Simulation summary

We ran DFT (PBEsol) on TiSi3C4 [Amm2] (+0.75% uniaxial strain parallel to [010]) and found that its strain energy is 0.520 meV atom⁻¹ and its uniaxial stress (tension positive) is 2.147 GPa.
When Ba2SnO4 [P21/m] is calculated with MACE-MPA-0 (machine-learned potential), the formation enthalpy is -2.33 eV atom⁻¹.
When Sr2Ir3Ge [R-3m] is calculated with DFT (PBEsol), the lowest zone-center optical phonon frequency (negative if imaginary) is -55.46 1/cm.
When BaRh3Ga2 [P6/mmm] is calculated with HISS, the calculated band gap is 0.00 eV.
We ran MACE-MPA-0 (machine-learned potential) on CoSi [Pnma] (biaxially strained by -1.2% in the (001) plane) and found that its lowest zone-center optical phonon frequency (negative if imaginary) is 151.7 1/cm.
When TiTe2 (P-3m1) is measured, the band gap is 0 eV (metallic, no gap). When TiTe2 [P63mc] is calculated with DFT-LDA, the calculated band gap is 0.00 eV.
When BiSb3STe5 [Pm] is calculated with rVV10, the cell volume per atom is 33.2 Å3/atom.
We ran HISS on Y3Si2 [P4/mbm] and found that its density of states N(E) averaged over approximately E_F ± 0.2 eV is 0.730 states/eV per atom.